Crystal; Symmetry; Case; Theory; Remark; Result; expt.
MgZrO3; R-3; (11-20) slab, 8.0 Å film; hybrid DFT (HSE06); -; calculated smallest direct gap 5.220 eV; -
Ca4AgCuN2; Amm2; -; DFT (r2SCAN); -; "lattice constant a 4.847 Å; lattice constant b 3.551 Å; lattice constant c 18.23 Å; density 3.806 g/cm³; mean distance to the nearest neighbour 2.475 Å; shortest distance between two atoms 2.383 Å"; -
ZrPd5As; P4/mmm; tantalum substitutional on zirconium (TaZr), 1 in 4; DFT (r2SCAN); -; substitution energy 1.83 eV; -
Ge3Si13; P1; -; WC; -; "calculated widest gap near the Fermi level 0.347 eV; calculated gap between filled and empty levels 0.347 eV"; -
Gd2S3-type Sc2O3; -; -; hybrid DFT (HSE06); -; "shear modulus (Hill average) 81.07 GPa; Young's modulus (Hill average) 210.0 GPa; Poisson's ratio (Hill average) 0.295; longitudinal speed of sound in a polycrystal 7.925 km/s; transverse speed of sound in a polycrystal 4.272 km/s; elastic Debye temperature 652.3 K"; Sc2O3 (Ia-3): shear modulus = 90.52 GPa (sonic resonance), Young's modulus = 221 GPa, Poisson's ratio = 0.288 (polycrystal, 99.8% dense, ultrasonic pulse-echo), longitudinal speed of sound = 8.803 km/s (polycrystal, 99.8% dense, ultrasonic pulse-echo), transverse speed of sound = 4.8 km/s (at room temperature, by ultrasonic pulse-echo, on a polycrystal)
TaNb2CrN2; P4/nmm; nickel substitutional on chromium (NiCr), 1 in 8; TM; doubtful: it includes the strain energy of another functional's geometry; substitution energy 1.06 eV; -
ordered Ga0.25Al0.75Sb; Pmm2; tellurium substitutional on antimony (TeSb) (next to 3 Al and 1 Ga), 1 in 16; hybrid DFT (HSE06); -; substitution energy 0.75 eV; -
Pd2B; Pnnm; Ni substituting for Pd, 12.5% Ni; DFT-PBEsol; -; density of states within about 0.4 eV of the Fermi level 0.283 states/eV per atom; -
HgTl4S2; P-1; (1 0 0) slab, 3.9 Å film; DFT-PBEsol; -; ionization energy 4.41 eV; -
CaAsP2; P-1; -; DFT-PBEsol; -; lowest optical phonon at the zone centre (negative if imaginary) 65.13 cm⁻¹; -
TiNiCuZn; F-43m; Pt substituting for Cu, 1 in 8; hybrid DFT (HSE06); -; density of states within about 0.4 eV of the Fermi level 0.500 states/eV per atom; -
Ni3ZnSi2; P6/mmm; neutral zinc-on-silicon antisite (ZnSi), 36-atom cell; MGGAC; -; density of states within about 0.4 eV of the Fermi level 0.406 states/eV per atom; -
NbMo2CrN4; P3m1; F substituting for N (next to 6 Mo), 1 in 16; MS0; -; density of states within about 0.4 eV of the Fermi level 0.534 states/eV per atom; -
Rb2PoCl6; I4/m; (101) surface, 17.9 Å film; HSEsol; -; calculated band gap 4.27 eV; -
delafossite CuGaO2; -; rhenium substitutional on gallium (ReGa), 7.69% Re; DD-PBE0; doubtful: the moment doesn't fit the electron count, so bands are partly filled on this k-mesh; "calculated widest gap near the Fermi level 1.630 eV; calculated gap between filled and empty levels 0.000 eV; net spin moment of the cell 2.25 μB; largest spin moment on one atom 1.387 μB"; undoped CuGaO2 (R-3m): band gap = 2.55 eV (powder, optical absorption)
Mg2Ir3Zn6; C2/m; (1 0 0) slab, 8.6 Å film; hybrid DFT (HSE06); -; density of states within about 0.2 eV of the Fermi level 0.356 states/eV per atom; -
ordered Ta0.5Nb0.5N; P-3m1; neutral niobium vacancy (VNb), 36-atom cell, from the pure elements; optB88-vdW; doubtful: it includes the strain energy of another functional's geometry; formation energy 2.68 eV; -
CaMgAu2; R-3m; -; PBEsol+D3(BJ); doubtful: it includes the strain energy of another functional's geometry; formation energy -0.61 eV per atom; -
HfNbInC; P-3m1; (11-20) surface, 8.1 Å film; DFT (r2SCAN); -; surface energy 2.30 J/m²; -
TiNbO4; I41md; (110) surface, 9.4 Å film; hybrid DFT (HSE06); -; ionization energy 5.10 eV; -
MgHf3N; Cmcm; -; SOGGA11; -; density of states within about 0.4 eV of the Fermi level 0.594 states/eV per atom; -
ordered CdS0.5Te0.5; Pmc2_1; (0 1 0) slab, 7.5 Å film; DFT (r2SCAN); -; electron affinity 4.12 eV; -
ordered In0.8Ga0.2As0.6Sb0.4; Cm; neutral native arsenic interstitial (As_i), 30-atom cell; DFT (r2SCAN); -; largest shift of a host atom 1.132 Å; -
ordered K0.5Rb0.5SeO4F; P1; -; DFT-PBEsol; -; mean distance from K to its 9 nearest neighbours 2.966 Å; -
Ti3Mn4Cr; Im-3m; -; DFT (LDA); doubtful: it includes the strain energy of another functional's geometry; energy of mixing from Ti3Cr5 and Ti3Mn5 in the Im-3m structure -77.08 meV/atom; -
Hf2Nb2SeS3Te4; P1; -; HSE06+D3(BJ); doubtful: the average over energy may be far from the value at the Fermi level itself, and can even change the other way; density of states within about 0.4 eV of the Fermi level 0.395 states/eV per atom; -
Zr2O; P4_2/mnm; (0 0 1) slab, 6.5 Å film; DFT (r2SCAN); -; work function 3.22 eV; -
SmOF; R-3m; -; HISS; -; magnetic moment 1.67 μB per atom; -
Mn2CoAl; F-43m; silver substitutional on manganese (AgMn) (next to 4 Co and 4 Mn), 1 in 16; hybrid DFT (HSE06); -; calculated gap between filled and empty levels 0.000 eV; -
LaPdSb2; -; (100) film, about 9 Å thick, with As for the outermost Sb; DFT-PBEsol; -; "mean distance to the nearest neighbour 2.743 Å; height between the outermost atoms 6.782 Å; distance from a replaced site to the nearest atom of the rest of the film 2.430 Å"; -
Sc2Au4ZnGa; R-3m; (11-20) slab, 4.6 Å film; DFT (r2SCAN); -; surface energy 1.05 J/m²; -
Nb6Mo5Ru; Immm; (0 0 1) slab, 6.8 Å film; MACE-MPA-0 (machine-learned potential); -; surface energy 2.60 J/m²; -